{"formula": "LiLuSi", "sg": "P-62m", "xc": "r²SCAN", "net magnetization [Bohr magnetons per atom]": 0.00}
{"formula": "austenitic Ni2MnGa", "expt.": "saturation moment per atom = 1 μB (bulk samples)", "xc": "PBE", "net magnetization [Bohr magnetons per atom]": 1.03}
{"formula": "FeAuF6", "sg": "#87", "xc": "r2SCAN+U", "net magnetization [Bohr magnetons per atom]": 0.38}
{"formula": "MgFeCrO4", "sg": "Imma", "xc": "PBE", "net magnetization [Bohr magnetons per atom]": 0.29}
{"formula": "TlCuOF", "sg": "#24", "xc": "r2SCAN+rVV10", "net magnetization [Bohr magnetons per atom]": 0.25}
{"formula": "YZr2B5H", "sg": "#166", "xc": "r²SCAN", "net magnetization [Bohr magnetons per atom]": 0.00}
{"formula": "RbO4", "sg": "I-42m", "xc": "r²SCAN", "remark": "the magnetic order is undecided", "net magnetization [Bohr magnetons per atom]": 0.20}
{"formula": "EuMg2Bi2", "sg": "#164", "expt.": "saturation moment per atom = 1.36 μB (trigonal CaAl2Si2-type, single crystal, 2 K, SQUID magnetometry)", "xc": "r2SCAN+rVV10", "net magnetization [Bohr magnetons per atom]": 0.00}